1. ordered MoSe0.5S1.5, sheet: DFT-PBE ionization potential 5.73 eV
2. fcc titanium: DFT-PBE bulk modulus 107 GPa [observed: Ti (P63/mmc): bulk modulus = 101.3 GPa (298 K, ultrasonic sound velocities)]
3. MgGeAs2 (I-42d): HSE06@PBE calculated band gap 1.41 eV
4. simple cubic elemental tin: DFT-PBEsol density of states within about 0.4 eV of the Fermi level 0.549 states/eV per atom, highest zone-centre vibration of the computed cell 119.1 cm⁻¹
5. tetragonal Al2NiNb (I-4m2): MACE-MPA-0 (machine-learned potential) energy of formation -0.30 eV per atom
6. A15 triniobium aluminide, (001)-plane biaxial strain: -2%: DFT-PBEsol density of states within about 0.2 eV of the Fermi level 1.257 states/eV per atom, energy relative to the unstrained cell 9.654 meV/atom, mean in-plane stress, positive in tension -6.044 GPa
7. rutile magnesium difluoride (P42/mnm): DFT-PBEsol (remark: without LO-TO splitting) top optical phonon 507 cm⁻¹ [observed: highest zone-centre phonon = 515 cm⁻¹ (polarized Raman scattering at room temperature)]
8. orthorhombic iron monotelluride (Cmcm): DFT-PBEsol (remark: not the ground state) density 8.744 g/cm³, mean distance to the nearest neighbour 2.609 Å, lattice constant a 3.881 Å, lattice constant b 6.817 Å, lattice constant c 5.268 Å, mean distance from the Fe site to its 8 nearest neighbours 2.618 Å [observed: FeTe (tetragonal, P4/nmm): density = 6.8 g/cm³ (298 K)]
9. rhombohedral Co7W2Nb4 (R-3m): DFT-PBE volume 13.4 Å³ per atom
10. hexagonal AgCaAs (P63/mmc), fixed CaAuAs cell: DFT-PBE (remark: without LO-TO splitting) top optical phonon 220 cm⁻¹
11. orthorhombic Pb2ScSbO6 (Imm2), (100)-plane biaxial strain: -2.4%: DFT-PBE calculated band gap 2.78 eV
12. Cr2Te3 (R-3), +0.5% biaxial strain in the (11-20) plane: DFT-PBEsol density of states within about 0.2 eV of the Fermi level 0.329 states/eV per atom, spin polarisation near the Fermi level 74.45 %, largest spin moment on one atom 2.998 μB, energy relative to the unstrained cell 0.317 meV/atom, mean in-plane stress, positive in tension 0.449 GPa [observed: unstrained Cr2Te3 (P-31c): ordered moment = 2.1 μB (for Cr, neutron diffraction)]
13. trigonal Ga5In3N4As4 (P3m1), under uniaxial strain of -1.5% in the [1-100] direction: DFT-PBE volume 19.0 Å³ per atom
14. rhombohedral potassium lutetium sulfide (R-3m), at a pressure of 0.5 GPa: DFT-r2SCAN volume 24.5 Å³ per atom [observed: KLuS2 (R-3m) at ambient pressure: volume = 24.61 Å³/atom (301 K, diffraction)]
15. TaWO4 (Cmmm): DFT-PBE lowest optical phonon at the zone centre (negative if imaginary) 123.3 cm⁻¹
16. monoclinic CdCu5O6 (Cm): MACE-MPA-0 (machine-learned potential) bulk modulus 50 GPa
17. hexagonal zinc(II) sulfide (P63/mmc): DFT-r2SCAN volume 16.4 Å³ per atom [observed: ZnS (16-layer polytype, P63mc): volume = 19.78 Å³/atom (diffraction)]
18. hexagonal titanium monoaluminide (P-6m2), (11-20)-plane biaxial strain: -1.6%: DFT-PBE density of states within about 0.2 eV of the Fermi level 1.266 states/eV per atom, mean Fermi velocity 2.923 10⁵ m/s, energy relative to the unstrained cell 2.496 meV/atom, mean in-plane stress, positive in tension -1.453 GPa
19. orthorhombic TiHfPb2S6 (Pmm2), at a pressure of 4 GPa: DFT-PBEsol (remark: doubtful) mean electron mass 0.39 electron masses
20. TiNiCoAl (P4mm): MACE-MPA-0 (machine-learned potential) bulk modulus 166 GPa
21. AlPS4 (I222), +2.4% biaxial strain in the (001) plane, other dimensions held: DFT (LDA) lowest optical phonon at the zone centre (negative if imaginary) 64.11 cm⁻¹
22. Al3Nb3N8 (Pm): DFT-PBEsol mean electron mass 1.06 electron masses
23. tetragonal SnTiBa2O6 (P4/mmm), (110)-plane biaxial strain: -3%: DFT-PBE energy relative to the unstrained cell 27.27 meV/atom, mean in-plane stress, positive in tension -11.01 GPa
24. VSn3S6Se2 (P2/m), -0.8% biaxial strain in the (001) plane: PBE+D3(BJ) density of states within about 0.4 eV of the Fermi level 0.336 states/eV per atom, spin polarisation near the Fermi level 50.69 %, largest spin moment on one atom 0.862 μB, energy relative to the unstrained cell 1.165 meV/atom, mean in-plane stress, positive in tension -1.081 GPa